Computed values

MACE-MPA-0 (machine-learned potential) run on RhCu2Ag2 (#12) finished: G_H = 30.81 GPa, Hill-averaged Young's modulus = 84.99 GPa, largest normal-mode wavenumber at the simulation cell's Brillouin-zone center = 186.0 1/cm, enthalpy of mixing ΔH_mix from the I4/m end members RhCu4 and RhAg4 = 70.95 meV per atom, Hill-averaged Poisson ratio = 0.380, polycrystalline P-wave velocity = 4.000 km s⁻¹
DFT-r2SCAN run on Mg3BN3 (P4/mmm), +2.4% uniaxial strain along [110], other dimensions held finished: ⟨d_NN⟩ = 1.750 Å, shortest N nearest-neighbour distance = 1.343 Å, longest center-to-vertex distance in the N coordination polyhedron = 2.228 Å
PET-MAD-S 1.6 (machine-learned potential) run on Hf3Sb (Pm-3n) finished: lowest optical phonon frequency at Γ (imaginary shown as negative) = 65.80 1/cm
DFT (LDA) run on Sr2Ag2SiGe (P4mm) finished: DOS within ~0.2 eV of E_F = 0.564 states/eV per atom
DFT-PBEsol run on In2Al3N4Sb (#8) finished: cell volume per atom = 14.7 Å^3/atom
DFT-PBEsol run on LuScV2O8 (#82) finished: volumetric mass density = 5.798 g/cm³, ⟨d_NN⟩ = 1.811 Å, a = 4.896 Å, unit cell dimension c = 10.75 Å, average Sc-site bond length (8 nearest neighbors) = 2.234 Å
WC run on Cd2HgZnS4 (#8) finished: formation energy from the elements = -0.56 eV per atom
DFT-HSE06 run on In4SSe (C2/m), +2% biaxial strain in the (001) plane, other dimensions held finished: lowest optical phonon frequency at Γ (imaginary shown as negative) = 37.71 1/cm
DFT-HSE06 run on CsRbLi3Br5 (#8) finished: cell volume per atom = 30.8 Å^3/atom
EAM (force field) run on W2Co3Al (Cmmm), -3.6% biaxial strain in the (001) plane, other dimensions held finished: strain energy per atom = 45.08 meV per atom, average in-plane stress (tensile positive) = -15.94 GPa
DFT-HSE06 run on SrSiTeO6 (#188) finished: theoretical smallest valence-to-conduction band gap at the same k-point = 5.578 eV
optPBE-vdW run on Nb2AlSiGe (Imm2) finished: formation energy from the elements = -0.26 eV per atom
PBEsol+DMFT run on TaAlRu4 (#216) finished: theoretical electronic band gap = 0.00 eV
BEEF-vdW run on Nb2RuNi (P4/mmm) finished: DOS within ~0.2 eV of E_F = 0.934 states/eV per atom, Fermi-surface average of v_F = 4.696 10⁵ m/s
DFT-HSE06 run on elpasolite Cs2NaYF6 (Fm-3m) finished: volumetric mass density = 4.321 g/cm³, ⟨d_NN⟩ = 2.405 Å, a = 9.109 Å, average F-site bond length (2 nearest neighbors) = 2.277 Å; vs experiment: a = 9.057 Å (powder X-ray diffraction)
HSE12 run on W2MoSi2C5 (P3m1) finished: theoretical electronic band gap = 0.00 eV
DFT-PBEsol run on V2CuAl (I4/mmm) finished: basal-plane resistivity scaling figure of merit (ρ_0λ) = 7.485 10⁻¹⁶ Ω m², ρλ product along [001] = 17.24 10⁻¹⁶ Ω m²
DFT-r2SCAN run on Li3ScAs2 (P-3m1) finished: C44 = 52.11 GPa, Hill-averaged Poisson ratio = 0.174, polycrystalline P-wave velocity = 5.867 km s⁻¹, transverse sound velocity v_t of the polycrystalline aggregate = 3.684 km s⁻¹, Θ_D (elastic) = 479.7 K
DFT-PBEsol run on Lu3NbO7 (#63), on the lattice of La3NbO7 (remark: without LO-TO splitting) finished: top zone-centre optical mode = 844 1/cm
DFT-HSE06 run on AsTaO4 (#8) finished: theoretical electronic band gap = 3.77 eV
WC run on Rb2Ag2SeTe (#187) finished: theoretical electronic band gap = 0.00 eV
rVV10 run on TeBr3 (#8), at 1.5 GPa finished: cell volume per atom = 31.4 Å^3/atom
EAM (force field) run on TiAlAg2 (#63) (remark: doubtful: it relaxed to a cell whose proportions differ from the given one's by over 8%) finished: G_H = 27.37 GPa, Hill-averaged Young's modulus = 75.39 GPa, largest normal-mode wavenumber at the simulation cell's Brillouin-zone center = 265.1 1/cm, enthalpy of mixing ΔH_mix from the P63/mmc end members TiAg3 and TiAl3 = -20.93 meV per atom, Hill-averaged Poisson ratio = 0.377, polycrystalline P-wave velocity = 4.477 km s⁻¹
DFT (LDA) run on titanium(IV) carbide (#139) finished: theoretical electronic band gap = 0.00 eV
DFT (LDA) run on Cs2NaRhF6 (#225), +3% biaxial strain in the (001) plane finished: strain energy per atom = 7.330 meV per atom, average in-plane stress (tensile positive) = 2.430 GPa
evGW0@r2SCAN run on Sr2InTaO6 (#225) finished: theoretical electronic band gap = 6.23 eV; vs experiment: Sr2InTaO6 (P21/c): band gap = 3.84 eV (powder, diffuse reflectance)
DFT-HSE06 run on InAl2P2Bi (Cm) finished: theoretical electronic band gap = 1.13 eV
DFT-HSE06 run on LaZrBi (#129) finished: theoretical electronic band gap = 0.00 eV
DFT-r2SCAN run on Cd3Zn3S2Te4 (#8), +1% biaxial strain in the (001) plane finished: cell volume per atom = 28.9 Å^3/atom
MACE-MPA-0 (machine-learned potential) run on AgLaYAl (F-43m) (remark: without LO-TO splitting) finished: top zone-centre optical mode = 186 1/cm
M11-L run on LiAgSe (#216) finished: theoretical smallest valence-to-conduction band gap at the same k-point = 1.272 eV
r2SCAN+rVV10 run on Ca3Al2S6 (#146) finished: conduction-band effective mass = 0.43 mₑ